{"compound": "TiTa", "space_group": "P4/mmm, #123", "system": "3 + 3 superlattice", "method": "PET-MAD-S 1.6 (machine-learned potential)", "cell volume per atom [Å³ per atom]": 17.7}
{"compound": "ZnCdTi2O6", "space_group": "R3", "system": "2 + 2 superlattice", "method": "PBEsol", "cell volume per atom [Å³ per atom]": 10.7}
{"compound": "RuSb", "space_group": "Pnma, #62", "method": "SevenNet-0 (machine-learned potential)", "cell volume per atom [Å³ per atom]": 18.9, "observed": "volume 18.15 Å³/atom (diffraction)"}
{"compound": "CuNiLaNaAs2", "space_group": "P3m1, #156", "system": "1 + 1 superlattice", "method": "SevenNet-l3i5 (machine-learned potential)", "cell volume per atom [Å³ per atom]": 20.2}
{"compound": "GaAuCu2Se2S2", "space_group": "Fmm2, #42", "system": "1 + 1 superlattice", "method": "r2SCAN", "cell volume per atom [Å³ per atom]": 20.6}
{"compound": "YGe3", "space_group": "Cmcm", "method": "MACE-MPA-0 (machine-learned potential)", "cell volume per atom [Å³ per atom]": 21.1}
{"compound": "TaW3", "space_group": "Immm", "method": "PBEsol", "cell volume per atom [Å³ per atom]": 16.1}
{"compound": "Heusler Co2MnGe", "method": "PBEsol", "cell volume per atom [Å³ per atom]": 11.3}
{"compound": "BaSrEuBi2", "space_group": "P2/m", "system": "1 + 1 superlattice", "method": "PBEsol", "cell volume per atom [Å³ per atom]": 39.9}
{"compound": "FeLaC2", "space_group": "Cc, #9", "method": "SevenNet-0 (machine-learned potential)", "cell volume per atom [Å³ per atom]": 13.8}
{"compound": "TaYN2", "space_group": "P6_3/mmc, #194", "method": "MACE-MPA-0 (machine-learned potential)", "cell volume per atom [Å³ per atom]": 12.0}
{"compound": "LuGe", "space_group": "Cmcm, #63", "method": "HSE06", "cell volume per atom [Å³ per atom]": 21.3}
{"compound": "Pb2AgMgLa4", "space_group": "P4/mmm, #123", "system": "3 + 3 superlattice", "method": "HSE06", "cell volume per atom [Å³ per atom]": 30.8}
{"compound": "Sn2Hf", "space_group": "Cmcm, #63", "method": "PET-MAD-S 1.6 (machine-learned potential)", "cell volume per atom [Å³ per atom]": 22.6}
{"compound": "W2C3", "space_group": "Cmcm, #63", "method": "PET-OMat-S (machine-learned potential)", "cell volume per atom [Å³ per atom]": 9.8}
{"compound": "TiTaSi", "space_group": "P4/mbm, #127", "system": "1 + 1 superlattice", "method": "HSE06", "cell volume per atom [Å³ per atom]": 15.6}
{"compound": "Hf4Sc2AsP", "space_group": "Amm2, #38", "system": "1 + 1 superlattice", "method": "r2SCAN", "cell volume per atom [Å³ per atom]": 20.0}
{"compound": "GaAl2InAsPSb2", "space_group": "P1, #1", "system": "2 + 2 superlattice", "method": "PET-OMat-S (machine-learned potential)", "cell volume per atom [Å³ per atom]": 27.2}
{"compound": "post-perovskite MgGeO3", "space_group": "Cmcm, #63", "method": "HSE06", "cell volume per atom [Å³ per atom]": 9.1, "observed": "MgGeO3 (C2/c): volume 10.88 Å³/atom (293 K, diffraction)"}
{"compound": "Al2PtPdY4", "space_group": "Pmm2, #25", "system": "1 + 1 superlattice", "method": "PET-OMat-S (machine-learned potential)", "cell volume per atom [Å³ per atom]": 23.7}
{"compound": "PtNiCo2Hf4", "space_group": "P-1, #2", "system": "2 + 2 superlattice", "method": "MACE-MPA-0 (machine-learned potential)", "cell volume per atom [Å³ per atom]": 16.8}
{"compound": "C15 V2Zr", "method": "vdW-DF2", "cell volume per atom [Å³ per atom]": 17.5, "observed": "volume 17.15 Å³/atom (diffraction)"}
{"compound": "Ag2Ca", "space_group": "P6/mmm, #191", "method": "SevenNet-0 (machine-learned potential)", "cell volume per atom [Å³ per atom]": 24.1, "observed": "Ag2Ca (Imma): volume 23.05 Å³/atom (diffraction)"}
{"compound": "RuCo3NbTa", "space_group": "P2/m, #10", "system": "1 + 1 superlattice", "method": "PET-OMat-S (machine-learned potential)", "cell volume per atom [Å³ per atom]": 13.4}
{"compound": "PtGaNb3Ta3", "space_group": "R-3, #148", "system": "2 + 2 superlattice", "method": "PET-OMAD-S (machine-learned potential)", "cell volume per atom [Å³ per atom]": 16.8}
{"compound": "CrB-type NiB", "method": "PBEsol", "cell volume per atom [Å³ per atom]": 7.8, "observed": "volume 8.02 Å³/atom (diffraction)"}
{"compound": "AlAg3", "space_group": "Pmmn, #59", "method": "PBEsol", "cell volume per atom [Å³ per atom]": 16.2}
{"compound": "cubic CaGeO3 perovskite", "method": "SCAN", "cell volume per atom [Å³ per atom]": 10.4, "observed": "CaGeO3 (Pnma): volume 10.32 Å³/atom (diffraction)"}
{"compound": "Sn2Ca2AsP", "space_group": "P4mm, #99", "method": "r2SCAN", "cell volume per atom [Å³ per atom]": 26.4}
{"compound": "AgAu2RhMg4", "space_group": "R-3m, #166", "method": "PET-OMat-S (machine-learned potential)", "cell volume per atom [Å³ per atom]": 17.2}
{"compound": "Sn4K4As2SbP", "space_group": "Cm, #8", "method": "r2SCAN", "cell volume per atom [Å³ per atom]": 32.4}
{"compound": "Mg2SrBaP2H2", "space_group": "P3m1, #156", "system": "2 + 2 superlattice", "method": "PBEsol", "cell volume per atom [Å³ per atom]": 19.2}